Calculated properties

| Compound | Symmetry | System | Functional | Remark | Calculated band gap [eV] | measured |
|---|---|---|---|---|---|---|
| orthorhombic ScVRe | Imma | - | PBE | - | 0.00 | - |
| monoclinic Cs2Li3CrTe4 | P2_1/m | - | r2SCAN | - | 0.39 | - |
| orthorhombic Li3BaAlTe4 | I222 | - | HSEsol | - | 2.61 | - |
| orthorhombic sodium manganese(III) oxide | - | - | HSE06 | - | 3.57 | - |
| monoclinic RbSbO2 | C2/c | - | HSE06 | - | 3.22 | - |
| matlockite-type barium fluoride chloride | - | - | HSE06 | - | 6.81 | - |
| tetragonal MnAlSi | I4mm | no spin | r2SCAN | - | 0.87 | - |
| cubic Cs2NaPrI6 | Fm-3m | - | HSE06 | 4f levels left out | 4.03 | - |
| monoclinic Pt2SnTe2 | C2/m | - | r2SCAN+rVV10 | - | 0.00 | - |
| CuCl | P63 | - | HSE06 | - | 3.26 | CuCl (zincblende, F-43m): band gap 3.4 eV |
| Sr3Ga2P4 | Pnnm | - | HSE06 | - | 1.19 | - |
| tetragonal Sc2Ir4PtAlB2 | P4/mbm | - | r2SCAN | - | 0.00 | - |
| rhombohedral MgSiF6 (magnesium silicofluoride) | R-3 | - | DD-r2SCANH | - | 14.81 | - |
| monoclinic Bi2CdS4 | C2/m | - | DD-RSH-CAM with spin-orbit coupling | - | 1.58 | - |
| TlSmTe2 | R-3m | - | HSE06 | 4f levels left out | 0.94 | - |
| orthorhombic Sr2PdO3 | Immm | start: HSE06 | G0W0 from HSE06 with spin-orbit coupling | - | 2.85 | - |
| cubic CsBiCl6 | F-43m | - | HSEsol | - | 1.87 | - |
| BaHfN2 | P4/nmm | - | HSE06 with spin-orbit coupling | - | 2.21 | band gap 2.17 eV (polycrystal, optical absorption edge) |
| monoclinic CsAuOF2 | P2_1/m | - | HSE06 | - | 2.85 | - |
| Mg3(SO4)2(TeO3) | P1 | - | r2SCAN | - | 4.99 | - |
| Cs2NiO3 | C2/c | - | r2SCAN+U | - | 0.85 | - |
| monoclinic CaAl2SiO6 | C2 | - | DD-r2SCANH | - | 8.53 | - |
| sinoite (disilicon dinitride oxide) | - | - | PBEsol | - | 4.94 | - |
| matlockite-type strontium fluoride chloride | - | - | r2SCAN0 | - | 8.45 | - |